First-principles data

Q: What does DFT (PBE) give for InSc2N3 (P-3m1) (remark: without LO-TO splitting)?
A: The maximum zone-center phonon frequency (no LO-TO splitting) is 602 1/cm.

Q: What does r2SCAN meta-GGA give for beta-Si3N4 (P63/m) (-1.6% biaxial strain in the (0001) plane) (remark: without LO-TO splitting)?
A: The maximum zone-center phonon frequency (no LO-TO splitting) is 1096 1/cm.
As measured, unstrained Si3N4 (beta, P63/m) has a highest zone-centre phonon of 1045 cm⁻¹ (ceramic, 300 K, micro-Raman).

Q: What does MACE-MPA-0 (machine-learned potential) give for ordered W0.5Mo0.5O3 (P4mm) (at 6 GPa) (remark: without LO-TO splitting)?
A: The maximum zone-center phonon frequency (no LO-TO splitting) is 1008 1/cm.

Task: estimate the MACE-MPA-0 (machine-learned potential) result for Li2YBaO5 (P4/mmm) (remark: doubtful: it relaxed to a cell whose proportions differ from the given one's by over 8%; without LO-TO splitting).
Answer: maximum zone-center phonon frequency (no LO-TO splitting) 506 1/cm

Task: estimate the PET-OMat-S (machine-learned potential) result for Pd3Fe (Pm-3m) (on the lattice of FeCo3) (remark: without LO-TO splitting).
Answer: maximum zone-center phonon frequency (no LO-TO splitting) 379 1/cm

Q: What does DFT (PBE) give for GaAlAsSb (P3m1) (+0.8% biaxial strain in the (0001) plane) (remark: without LO-TO splitting)?
A: The maximum zone-center phonon frequency (no LO-TO splitting) is 304 1/cm.

Q: What does SevenNet-0 (machine-learned potential) give for Al2AgTi (P4/mmm) (at 4.5 GPa) (remark: without LO-TO splitting)?
A: The maximum zone-center phonon frequency (no LO-TO splitting) is 307 1/cm.

Task: estimate the BLYP result for wurtzite GaP (remark: without LO-TO splitting).
Answer: maximum zone-center phonon frequency (no LO-TO splitting) 337 1/cm
Experimentally, GaP (zinc blende, F-43m) has a highest zone-centre phonon of 367 cm⁻¹ (Raman spectroscopy).

Q: What does DFT (PBE) give for tetragonal YOCl (P4/nmm) (+1.12% shear strain between [001] and [100]) (remark: without LO-TO splitting)?
A: The maximum zone-center phonon frequency (no LO-TO splitting) is 504 1/cm.

Task: estimate the SevenNet-l3i5 (machine-learned potential) result for BiSbTe3 (Immm) (remark: without LO-TO splitting).
Answer: maximum zone-center phonon frequency (no LO-TO splitting) 122 1/cm
When BiSbTe3 (alloy, R-3m) is measured, the highest zone-centre phonon is 155.5 cm⁻¹ (Raman).

Q: What does PET-MAD-S 1.6 (machine-learned potential) give for cubic perovskite AlLaO3 (-2% biaxial strain in the (001) plane) (remark: without LO-TO splitting)?
A: The maximum zone-center phonon frequency (no LO-TO splitting) is 730 1/cm.

Task: estimate the DFT (PBEsol) result for ordered Cd0.5Hg0.5BeS2 (P3m1) (-1.5% uniaxial strain along [0001]) (remark: without LO-TO splitting).
Answer: maximum zone-center phonon frequency (no LO-TO splitting) 622 1/cm

Task: estimate the PET-OMAD-S (machine-learned potential) result for W3V (Cmmm) (+2.4% biaxial strain in the (010) plane) (remark: without LO-TO splitting).
Answer: maximum zone-center phonon frequency (no LO-TO splitting) 255 1/cm

Task: estimate the GFN1-xTB (tight binding) result for Mo3SnSe8 (Pmm2) (remark: doubtful: it relaxed to a cell whose proportions differ from the given one's by over 8%; without LO-TO splitting).
Answer: maximum zone-center phonon frequency (no LO-TO splitting) 276 1/cm

Task: estimate the DFT (PBEsol) result for ordered Hg0.5Mg0.5Se0.5Te0.5 (R3m) (+6.75% shear strain between [11-20] and [0001]) (remark: without LO-TO splitting).
Answer: maximum zone-center phonon frequency (no LO-TO splitting) 251 1/cm

Task: estimate the GFN1-xTB (tight binding) result for TiSi5N8 (I-4) (remark: without LO-TO splitting).
Answer: maximum zone-center phonon frequency (no LO-TO splitting) 796 1/cm